When Fe2CoPt in #139 is calculated with EAM (force field) (remark: without LO-TO splitting), the highest optical phonon frequency at Γ is 268 cm-1. When NbRuSi in #189 is calculated with PET-MAD-S 1.6 (machine-learned potential) (remark: without LO-TO splitting), the highest optical phonon frequency at Γ is 427 cm-1. When BaCa3Ni6Cu2 in #160 is calculated with MACE-MPA-0 (machine-learned potential) (remark: without LO-TO splitting), the highest optical phonon frequency at Γ is 198 cm-1. We ran r2SCAN+D3(BJ) on C6H15Cl3CuN2O in Pna21 (at 0.5 GPa) (remark: without LO-TO splitting) and found that its highest optical phonon frequency at Γ is 3410 cm-1. We ran PET-OMat-S (machine-learned potential) on CdZn5S4Te2 in #146 (remark: without LO-TO splitting) and found that its highest optical phonon frequency at Γ is 294 cm-1. When GaAlAsSb in #10 is calculated with PET-OMAD-S (machine-learned potential) (remark: without LO-TO splitting), the highest optical phonon frequency at Γ is 376 cm-1. When rhombohedral As ([1-100] axis strained uniaxially by +1%) is calculated with r2SCAN+D3(BJ) (remark: without LO-TO splitting), the highest optical phonon frequency at Γ is 260 cm-1. In the lab, As (R-3m) shows a highest zone-centre phonon of 256 cm⁻¹ (at room temperature, by Raman spectroscopy, on a single crystal). We ran PET-OMat-S (machine-learned potential) on Na3Ag3As2 in R-3m (remark: without LO-TO splitting) and found that its highest optical phonon frequency at Γ is 242 cm-1.